* Th2SiGe (space group Pmc21), (010) surface, 17.6 Å film: r²SCAN E_vac − EF 3.34 eV
* AgAl intermetallic (space group No. 166): GGA-PBE V/N 17.0 Å³/atom
* PtAu intermetallic (space group No. 123): PW91 bulk elastic modulus 178 GPa
* titanium silicide TiSi, slab model of the (110) surface, ≈7-Å-thick layer: LDA N(E) within ~0.2 eV of EF 0.956 states/eV per atom
* ordered AlAs0.25P0.25Sb0.5 (space group No. 6): PET-OMAD-S+D3(BJ) (machine-learned potential) bulk elastic modulus 66 GPa
* ZrHf2CN2 (space group No. 139), V(N)^0 center, calculated in a cell of 30 atoms: GGA-PBEsol N(E) within ~0.4 eV of EF 0.246 states/eV per atom
* strontium hafnium titanium oxide Sr3HfTi2O9 (space group No. 164), Bi(Ti) center, substitution level 1/4: LDA (remark: doubtful) total spin magnetic moment of the cell 0.441 μB, largest atomic spin magnetic moment 0.090 μB
* monoclinic CoGe (space group C2/m), (100) surface, 5.8 Å film: LDA (remark: doubtful: it includes the strain energy of another functional's geometry) surface energy σ 2.14 J/m2
* zirconium oxide ZrO2 (space group No. 137), (100) slab, 10.8 Å thick layer: MACE-MPA-0 (machine-learned potential) surface energy σ 0.81 J/m2 [experiment: ZrO2 (tetragonal, P42/nmc): mean surface energy = 0.9 J/m² (nanostructure, surface enthalpy, nanocrystalline samples, area from XRD crystallite size, oxide melt solution calorimetry)]
* zinc-blende GaSb (space group F-43m): LDA V/N 27.8 Å³/atom
* ordered CaInSb0.25As0.75 (space group No. 160), P(Sb) center, substitution level 1/4: PBE+D3(BJ) (remark: doubtful: it includes the strain energy of another functional's geometry) substitution energy E_sub -0.34 eV
* AgNO2 (space group No. 44), V(O)^0 center, calculated in a cell of 32 atoms: HSE06@PBE (remark: doubtful) calculated max. energy gap near EF 1.295 eV
* indium nitride InN, slab model of the (110) surface, t ≈ 11 Å, outermost In atoms replaced with Al: GGA-PBE VBM depth below vacuum 5.24 eV
* PtSn, (10-10) film, about 7 Å thick: r²SCAN N(E) within ~0.2 eV of EF 0.435 states/eV per atom
* TaWS4 (space group P-6m2), neutral W-on-Ta antisite, 24-atom cell, from the pure elements: SevenNet-0 (machine-learned potential) (remark: doubtful: it includes the strain energy of another functional's geometry) ΔEf 0.37 eV
* 1T-NbSe2 (space group No. 164), 2D sheet, 3L: r²SCAN N(E) within ~0.2 eV of EF 0.536 states/eV per atom
* Al2PAs (space group P-4m2): mBJ calculated max. energy gap near EF 1.976 eV, calculated energy gap between occupied and unoccupied states 1.976 eV
* tantalum vanadium sulfide TaVS5 (space group No. 25): GGA-PBE N(E) within ~0.2 eV of EF 0.270 states/eV per atom
* HInO2 (space group No. 31), (100) slab, 6.7 Å thick layer: HSE06@PBE calculated direct gap Eg,dir 3.180 eV [experiment: HInO2 (Pmn21): optical gap = 3.7 eV (at an unstated temperature, by diffuse reflectance, on a powder)]
* ordered AlTe0.5Se0.25S0.25, 2D sheet: HSE06+D3(BJ) VBM depth below vacuum 6.09 eV
* W2Si3Ge (space group Amm2), (010) surface, 4.6 Å film: GGA-PBE (remark: doubtful) N(E) within ~0.2 eV of EF 0.782 states/eV per atom
* ilmenite-type TiZnO3, (11-20) slab, 5.1 Å thick layer: SevenNet-0 (machine-learned potential) surface energy σ 0.84 J/m2
* Ti2CSi (space group Pmc21): GGA-PBEsol (remark: without LO-TO splitting) top zone-centre optical mode 519 cm^-1
* CsAsF6 (space group R-3): r²SCAN conduction-band effective mass 0.91 m₀
* Ge2SiN4 (space group No. 6), Sb(Ge) center (site 2 of 4), substitution level 1/8: GGA-PBEsol (remark: doubtful) substitution energy E_sub 3.77 eV
* Cu2O (space group Pn-3m), (111) surface, 9.8 Å film: HSE03 calculated band gap 1.63 eV [experiment: bulk Cu2O (cuprite, Pn-3m): band gap = 2.1 eV]
* iron palladium silicide FePdSi2 (space group No. 4), (001) slab, 14.0 Å thick layer: r²SCAN (remark: doubtful: it includes the strain energy of another functional's geometry) surface energy σ 1.68 J/m2
* gadolinium yttrium germanide GdYGe2 (space group No. 38), (010) slab, 4.3 Å thick layer: LDA calculated band gap 0.00 eV
* Zn2PBr (space group P3m1), sheet, 1 layer: r²SCAN+D3(BJ) (remark: doubtful) electron affinity χ 3.65 eV
* calcium iron phosphide CaFe2P2 (space group No. 139), (101) slab, 7.1 Å thick layer: GGA-PBE (remark: doubtful) N(E) within ~0.2 eV of EF 1.096 states/eV per atom
* SnTiS2Se2 (space group No. 156), As(S) center (next to 3 Sn), substitution level 1/8: r²SCAN+D3(BJ) lattice parameter a 3.619 angstrom, unit-cell edge length c 12.13 angstrom, mean dopant–neighbour distance over the 3 closest atoms 2.671 angstrom, per-atom volume change ΔV/V0 0.565 %
* PdNiAg2 intermetallic (space group No. 47), (110) slab, 6.9 Å thick layer: GGA-PBE surface energy σ 1.00 J/m2